Computed values

The point defect Mg(Nb) in A15 Nb3Sn (sublattice concentration 1/24) was studied in DFT-r2SCAN, where its DOS near E_F (about ±0.4 eV) equals 0.917 states/eV per atom. Within MACE-MPA-0 (machine-learned potential), the point defect Si(Nb) in NbS [P3m1] (sublattice concentration 1/18) is found to have a substitutional energy of 2.48 eV. the (10-10) UPtAl surface [P-62m] (thickness t = 5.9 Å) was studied in DFT (LDA), where its work function equals 3.24 eV. Within DFT-r2SCAN, WP2 [C2/m] is found to have a lattice parameter a of 8.482 angstrom, a lattice constant b of 3.190 angstrom, a unit-cell edge length c of 7.475 angstrom and a conventional-cell β of 119.3 deg. Experimentally, it has a = 8.49, b = 3.162, c = 7.456 Å (alpha, monoclinic OsGe2-type, single crystal, single-crystal X-ray diffraction, on the paper's own axes).